First-principles data

* GaIn5P3Sb3 (space group Pmm2, #25): SevenNet-l3i5 (machine-learned potential) enthalpy of formation -0.17 eV per atom
* PtSeO4 (space group Cmcm), at 5 GPa: hybrid DFT (HSE06) mean atomic volume 11.3 A^3/atom
* CrB-type ScSi (space group Cmcm, #63), +3% biaxial strain in (100), no Poisson relaxation: hybrid DFT (HSE06) calculated bandgap 0.00 eV [experimental value: unstrained ScSi (Cmcm): band gap = 0 eV (metallic, no gap)]
* Ga7AlSe5S3 (space group P3m1), at 3 GPa: HSE06+D3 calculated bandgap 1.69 eV
* BaTaIrO6 (space group P312, #149): SCAN+rVV10 mean atomic volume 15.3 A^3/atom
* Sr3MgZr4O12 (space group P-42m, #111): DFT (r2SCAN) mean atomic volume 13.5 A^3/atom
* TiNb2WCo2 (space group I4mm, #107), -1.5% biaxial strain parallel to (001): DFT (r2SCAN) unit-cell parameter a 4.372 Å, c-axis length 18.17 Å, theoretical density 10.24 g/cm^3, average nearest-neighbor distance 2.635 Å, shortest bond length from Ti to its first coordination sphere 2.586 Å, longest Ti bond length in the first coordination shell 3.182 Å
* TiHf2NbO8 (space group Cm), -2.4% uniaxial strain along [001]: SevenNet-l3i5 (machine-learned potential) elastic strain energy 4.865 meV per atom, uniaxial normal stress (compression negative) -4.798 GPa
* Ru4RhNi (space group P3m1, #156): v2-sregTM electronic density of states near the Fermi level (within about 0.2 eV) 1.024 states/eV per atom
* Cd6SnSiNF (space group F-43m, #216), at the lattice parameters of Ca6SnSiNF: hybrid DFT (HSE06) (remark: doubtful) electronic density of states near the Fermi level (within about 0.2 eV) 0.318 states/eV per atom
* RbGaHf2O6 (space group P4/mmm, #123), +4.5% biaxial strain parallel to (110): DFT (r2SCAN) average in-plane stress (tensile positive) 12.14 GPa
* Co3Pt2 (space group P-3m1, #164): DFT (LDA) net spin moment 0.00 Bohr magnetons per atom
* C6Br4O6Ru2 (space group C2/m, #12): evGW0@r²SCAN calculated bandgap 5.26 eV
* Mn4HgO5 (space group I4/m): DFT-PBEsol theoretical density 7.107 g/cm^3, average nearest-neighbor distance 2.049 Å, unit-cell parameter a 7.371 Å, c-axis length 4.303 Å, average nearest-neighbor distance at the 6-coordinate Mn site 2.233 Å
* YBiO3 (space group P-3m1, #164): rSCAN calculated bandgap 2.51 eV [experimental value: YBiO3 (defective fluorite-type cubic, Fm-3m): smallest direct gap = 3.6 eV (film, spectroscopic ellipsometry and optical transmission)]
* CaZnO2 (space group Pmmn, #59), -1.2% biaxial strain parallel to (001): DFT-PBEsol unit-cell parameter a 3.135 Å, unit-cell edge length b 4.594 Å, c-axis length 6.334 Å, theoretical density 5.005 g/cm^3, average nearest-neighbor distance 2.161 Å, shortest bond length from Zn to its first coordination sphere 2.090 Å
* CdSnP2 (space group P-4m2, #115): rSCAN calculated lowest direct bandgap 0.299 eV [experimental value: CdSnP2 (I-42d): band gap = 1.17 eV]
* UPtGa5 (space group P4/mmm, #123): SevenNet-l3i5 (machine-learned potential) mean atomic volume 18.7 A^3/atom
* Ta6ZrRu (space group I4/mmm, #139): DFT-PBEsol mean atomic volume 17.3 A^3/atom
* Pt6CdAl (space group P4/mmm, #123): HSEsol electronic density of states near the Fermi level (within about 0.2 eV) 0.547 states/eV per atom
* RuAgCo2Al4 (space group I4/mmm, #139): DFT (r2SCAN) B0 180 GPa
* Y3FeIn5 (space group P-62m): WC (remark: not the ground state) net spin moment 0.17 Bohr magnetons per atom
* Ba2CaRuSe6 (space group I4/m, #87), -2.4% biaxial strain parallel to (001): SOGGA net spin moment 0.00 Bohr magnetons per atom
* SnGeO3 (space group Cmcm): MACE-MPA-0 (machine-learned potential) lowest zone-centre optic mode frequency (negative when imaginary) 70.85 cm⁻¹
* LiH3NBr (space group P21, #4): r²SCAN+D3(BJ) enthalpy of formation -0.93 eV per atom
* CuPtF6 (space group P-1, #2): DFT-PBEsol unit-cell parameter a 4.959 Å, unit-cell edge length b 4.964 Å, c-axis length 9.573 Å, theoretical density 6.287 g/cm^3, average nearest-neighbor distance 1.939 Å [experimental value: a = 4.952, b = 4.985, c = 9.624 Å (single crystal, X-ray diffraction, on the paper's own axes)]
* GeBi2Te4 (space group R-3m, #166), uniaxially strained by -1.2% along [11-20]: rVV10 hole effective mass (harmonic mean over directions) 0.108 m0, elastic strain energy 0.795 meV per atom, uniaxial normal stress (compression negative) -0.625 GPa
* Hf5WCo4 (space group P4/mmm, #123): DFT (r2SCAN) calculated bandgap 0.00 eV
* low-temperature monoclinic BaBiO3 (space group P21/c): DFT-PBEsol (remark: doubtful: the gap is so narrow that the bands may be crossed or inverted) calculated bandgap 0.03 eV
* C3H5N5 (space group P21/c, #14), P = 4 GPa: PET-OMat-S+D3(BJ) (machine-learned potential) lowest zone-centre optic mode frequency (negative when imaginary) 63.59 cm⁻¹
* Ir8Si (space group I4/mmm, #139): DFT-PBEsol mean atomic volume 13.9 A^3/atom
* Au2N4TeSe (space group P1): r²SCANh calculated bandgap 1.66 eV